WC predicts that an atomically thin sheet of CoCl₂ (uniaxial ε = +1% along the shortest lattice translation) has a largest spin moment on one atom of 2.486 μB.

PET-OMAD-S (machine-learned potential) gives NbWC (P3m1, #156) (ε_[112̄0] = -1%, uniaxial) a volume of 13 Å³ per atom.

DFT (LDA) predicts that LiBiZr₂S₆ (Pmm2, #25) has a volume of 25 Å³ per atom.

DFT (PBEsol) predicts that CrTiNbN₃ (P3m1, #156) (-3% biaxial strain parallel to (0001)) has a lattice constant a of 2.914 Å, a lattice constant c of 7.453 Å, a density of 7.112 g/cm³, a mean distance to the nearest neighbour of 2.063 Å, a shortest distance from N to its first shell of neighbours of 2.017 Å and a longest distance from N to its first shell of neighbours of 2.183 Å.

DFT (r2SCAN) gives CsCu₂Cl₃ (Cmcm, #63) a volume of 26 Å³ per atom. In the lab, it shows a volume of 26.32 Å³/atom (diffraction).

DFT (PBE) gives GaAlO₃ (R3̄, #148) (+0.8% biaxial strain parallel to (0001)) an energy relative to the unstrained cell of 1.784 meV/atom and a mean in-plane stress, positive in tension of 3.788 GPa.

PET-OMAD-S (machine-learned potential) gives Ta₂W (Fmmm, #69) (+1.5% [100] uniaxial strain, lateral dimensions fixed) an energy relative to the unstrained cell of 3.132 meV/atom and a uniaxial stress, positive in tension of 3.893 GPa.

DFT (PBE) predicts that RbCuMnN₂ (P4̄m2, #115) has a lattice constant a of 3.612 Å, a lattice constant c of 6.386 Å, a density of 4.622 g/cm³, a mean distance to the nearest neighbour of 2.189 Å, a shortest distance from Mn to its first shell of neighbours of 1.998 Å and a longest distance from Mn to its first shell of neighbours of 1.998 Å.

DFT (PBEsol) predicts that MnTi2SnO6 (R3) has a formation energy of -2.3 eV per atom.

DFT (LDA) gives cubic CsCdCl3 (Pm-3m) a volume of 27 Å³ per atom. Measurements on it find a volume of 28.12 Å³/atom (diffraction).

DFT (PBE) gives Sr₂GaSbO₆ (P4/mmm, #123) an elastic constant C33 of 215.1 GPa, an elastic constant C44 of 84.20 GPa, a Poisson's ratio (Hill average) of 0.236, a longitudinal speed of sound in a polycrystal of 6.561 km/s, a transverse speed of sound in a polycrystal of 3.855 km/s and an elastic Debye temperature of 543.1 K.

DFT (PBEsol) gives PtNi₄CuAl₆ (Pm, #6) (ε_[010] = +0.5%, uniaxial) a volume of 12 Å³ per atom.

LAK gives Li₄ZrTiSi₂O₁₀ (P4mm, #99) (-2.4% biaxial strain parallel to (001)) a mean electron effective mass of 2.30 electron masses.

PBE+U predicts that Mg₃IrFeO₆ (R3̄c, #167) has a net magnetic moment of 0.5 μB per atom.

vdW-DF2 gives PtHg₂ (P4/mmm, #123) (ε_[110] = -1.5%, uniaxial) (remark: doubtful) a mean Fermi velocity of 9.872 10⁵ m/s.

DFT (PBEsol) predicts that Mg₆SeTe₅ (Cm, #8) (remark: without LO-TO splitting) has a highest zone-center phonon frequency of 279 cm⁻¹.